* TiGa (Pnma): PET-MAD-S 1.6 (machine-learned potential) volume 15.8 Å³/atom
* AuK$_{5}$As$_{2}$ (R$\bar{3}$m, #166): DFT-HSE06 volume 32.4 Å³/atom; vs lab value: AuK5As2 (P63/mmc): volume 34.15 Å³/atom (diffraction)
* Al$_{2}$Au$_{2}$Se$_{3}$S (Pm, #6): r2SCAN+D3(BJ) volume 24.6 Å³/atom
* Cu$_{2}$TiCaGe (I$\bar{4}$m2, #119): DFT (LDA) volume 16.6 Å³/atom
* Zn$_{2}$Sn$_{4}$SeTe$_{5}$ (P3m1, #156): PET-OMat-S (machine-learned potential) volume 30.6 Å³/atom
* InGeSb2 (R-3m): optB88-vdW volume 27.8 Å³/atom
* B20 AlPd, +2% equibiaxial strain in (001): DFT-PBEsol volume 14.6 Å³/atom
* CdPb$_{3}$Se$_{4}$ (C2/m, #12): GFN1-xTB (tight binding) volume 25.6 Å³/atom
* Ag$_{2}$AuMg$_{3}$ (P4/mmm, #123): PET-MAD-S 1.6 (machine-learned potential) volume 17.8 Å³/atom
* Bi2P2Te4I3Br (Cm): rVV10 volume 34.9 Å³/atom
* Pt$_{2}$YSi$_{2}$ (I4/mmm, #139): DFT-PBEsol volume 16.8 Å³/atom
* RuAg$_{3}$Yb$_{2}$Si$_{4}$ (C222, #21): DFT-PBEsol volume 17.3 Å³/atom
* VZn3 (Pm-3m): DFT (LDA) volume 12.8 Å³/atom; vs lab value: volume 14.24 Å³/atom (diffraction)
* NbAlO$_{4}$ (P2/c, #13), -2% equibiaxial strain in (100): DFT (LDA) volume 9.7 Å³/atom
* TiTaCN (R3m, #160): DFT-PBEsol volume 10.2 Å³/atom
* Sn$_{2}$CdPbSe$_{4}$ (C2/m, #12): DFT-PBEsol volume 25.9 Å³/atom
* Ga4NAs2P (I-42m): DFT-r2SCAN volume 18.7 Å³/atom
* PtCa$_{2}$H$_{4}$ (I4/mmm, #139): BEEF-vdW volume 12.8 Å³/atom
* Al2Ga3P4Sb (R3m): DFT-HSE06 volume 22.0 Å³/atom
* ZnCd$_{5}$SSe$_{5}$ (R3, #146), -1% equibiaxial strain in (0001): DFT-HSE06 volume 27.0 Å³/atom
* Ga3Al2P3Sb2 (Imm2): r2SCAN+D3(BJ) volume 23.2 Å³/atom
* ZnCdGe$_{2}$As$_{4}$ (I$\bar{4}$, #82): r2SCANh volume 23.7 Å³/atom
* cubic ReO$_{3}$ (Pm$\bar{3}$m, #221), at 6 GPa: DFT-PBEsol volume 12.9 Å³/atom; vs lab value: ReO3 (Pm-3m) at ambient pressure: volume 13.02 Å³/atom (diffraction)
* SrCsH$_{2}$F (P4/mmm, #123): optB88-vdW volume 22.3 Å³/atom